We ran PET-MAD-S 1.6 (machine-learned potential) on Mo₃Nb₂Ta (#10) and found that its atomic volume is 17 Å^3/atom.
We ran DFT (PBEsol) on Zn₂TlRbSb₂ (#164) and found that its cell length a is 4.511 Å, its cell parameter along the c axis is 10.31 Å, its D_calc is 6.072 g/cc and its mean nearest-neighbour (NN) spacing is 2.945 Å.
When B2 AlIr (#221) (+1.5% uniaxial strain along [001]) is calculated with HSE06 hybrid DFT, the elastic strain energy is -0.434 meV atom⁻¹ and the uniaxial tensile stress (negative in compression) is -3.453 GPa.
When Mo₃Sb (#223) (+3% biaxial strain in the (001) plane) is calculated with PET-MAD-S 1.6 (machine-learned potential), the elastic strain energy is 39.54 meV atom⁻¹ and the mean in-plane normal stress in the tension-positive convention is 12.51 GPa.
We ran PET-OMat-S (machine-learned potential) on ZnPd₃Sr₂Ge₄ (#115) and found that its atomic volume is 20 Å^3/atom.
We ran SevenNet-0 (machine-learned potential) on Ba9Ge4O (I4/m) (+1.5% uniaxial strain along [001]) and found that its atomic volume is 37 Å^3/atom.
We ran RS-DDH on SOBr₂ (#11) and found that its calculated Eg^dir is 4.239 eV.
When Ag12Al5Sn (P-62m) is calculated with r2SCAN meta-GGA (remark: doubtful: the k-mesh, or the interpolation on it, may be too coarse), the cell length a is 7.765 Å and the cell parameter along the c axis is 5.883 Å.
When VPbS₃ (#36) is calculated with OFR2 (remark: doubtful: the gap is so narrow that the bands may be inverted), the average electron effective mass is 0.63 mₑ.
We ran MACE-MPA-0 (machine-learned potential) on Pt5Zn3 (R-3m) (remark: without LO-TO splitting) and found that its ω_max(Γ) is 194 1/cm.
We ran DFT-LDA on SnSb₃ (#25) (remark: doubtful: it includes the strain energy of another functional's geometry) and found that its relative energy vs. the R3̄m polymorph is 14.19 meV atom⁻¹.
We ran HSE06 hybrid DFT on Al (aluminum) (#166) and found that its density of states N(E) averaged over approximately EF ± 0.2 eV is 0.362 states/eV per atom and its Fermi-surface average of vF is 13.64 10⁵ m/s.
When In4SnSe8 (R3m) (+3% uniaxial strain along [1-100]) is calculated with r2SCAN meta-GGA (remark: doubtful: the gap is so narrow that the bands may be crossed or inverted), the calculated band gap is 0.0 eV.
When PbCsSb (#186) is calculated with DFT (PBEsol), the wavenumber of the lowest-lying optical phonon at the Brillouin zone centre (negative if imaginary) is 25.65 1/cm.
We ran r2SCAN meta-GGA on Al₄Ga₂As₃Sb₃ (#156) and found that its D_calc is 4.436 g/cc, its mean nearest-neighbour (NN) spacing is 2.531 Å, its cell length a is 4.196 Å, its cell parameter along the c axis is 20.56 Å and its average Al-site bond length (4 nearest neighbors) is 2.586 Å.
We ran rVV10 on Pd₆CoFe (#123) (-0.75% biaxial strain in the (001) plane) and found that its elastic strain energy is 0.989 meV atom⁻¹ and its mean in-plane normal stress in the tension-positive convention is -1.284 GPa.
Experiment gives FeCaOS (P63mc) a volume of 17.29 Å³/atom (293 K, diffraction). When FeCaOS (#36) is calculated with DFT (PBEsol), the atomic volume is 16 Å^3/atom.
When CuPTe3 (P42/mnm) is calculated with DFT (PBEsol), the density of states N(E) averaged over approximately EF ± 0.4 eV is 0.498 states/eV per atom.
When Cu₄RhTa (#216) is calculated with r²SCAN-L, the formation energy from the elements is -0.1 eV per atom.
We ran HSE06 hybrid DFT on Ti₂In₂O₇ (#12) (-2% biaxial strain in the (001) plane) and found that its calculated band gap is 4.9 eV.
When SrGeCl₆ (#166) is calculated with HSE06 hybrid DFT (remark: doubtful: it relaxed to a cell whose proportions differ from the given one's by over 8%), the calculated Eg^dir is 3.523 eV, the elastic constant C11 is 2.96 GPa, the elastic constant C12 is 1.24 GPa, the elastic constant C13 is 4.74 GPa, the elastic constant C33 is 60.97 GPa and the elastic constant C44 is 3.21 GPa.
We ran Stillinger-Weber (force field) on Hg₂Cd₄SeSTe₄ (#21) (+0.5% biaxial strain in the (001) plane) and found that its elastic strain energy is 0.333 meV atom⁻¹ and its mean in-plane normal stress in the tension-positive convention is 0.342 GPa.
When C₂H₆Mg (#14) is calculated with DD-RSH-CAM, the calculated Eg^dir is 6.537 eV.
We ran HSE06 hybrid DFT on MnCrAs₂ (#31) (+0.5% biaxial strain in the (100) plane) (remark: doubtful: it relaxed to a cell whose proportions differ from the given one's by over 8%) and found that its magnetic moment per atom is 1.8 Bohr magnetons per atom.
When Ni₉Fe₂Ge (#123) is calculated with DFT (PBEsol), the magnetic moment per atom is 0.8 Bohr magnetons per atom.
When PdHF₆ (#12) is calculated with PET-MAD-S 1.6 (machine-learned potential) (remark: doubtful: it includes the strain energy of another functional's geometry), the formation energy from the elements is -1.2 eV per atom.
We ran r2SCAN meta-GGA on NaCl-type mercuric sulfide and found that its density of states N(E) averaged over approximately EF ± 0.2 eV is 0.444 states/eV per atom and its Fermi-surface average of vF is 5.483 10⁵ m/s.
We ran r2SCAN meta-GGA on Zn₆AuCuIr₄ (#10) and found that its D_calc is 14.40 g/cc and its mean nearest-neighbour (NN) spacing is 2.574 Å.
We ran r²SCAN+rVV10 on CdPb₃Se₄ (#166) and found that its harmonic mean of the directional hole effective masses is 0.258 mₑ, its VRH shear modulus G is 24.56 GPa, its Young's modulus (Voigt–Reuss–Hill average) is 64.65 GPa, its elastic constant C11 is 87.28 GPa and its elastic constant C12 is 43.24 GPa.
We ran r2SCAN meta-GGA on Co₂Ta (#227) (-4.5% uniaxial strain along [111], other dimensions held) and found that its calculated band gap is 0.0 eV.
When TaSbRh₆ (#123) (-1.2% uniaxial strain along [110]) is calculated with r²SCAN+D3(BJ)-ATM+SOC, the density of states N(E) averaged over approximately EF ± 0.2 eV is 0.567 states/eV per atom.
When MoRh (Cmmm) (on the lattice of NbRh) is calculated with SOGGA, the density of states N(E) averaged over approximately EF ± 0.2 eV is 0.951 states/eV per atom and the Fermi-surface average of vF is 3.260 10⁵ m/s.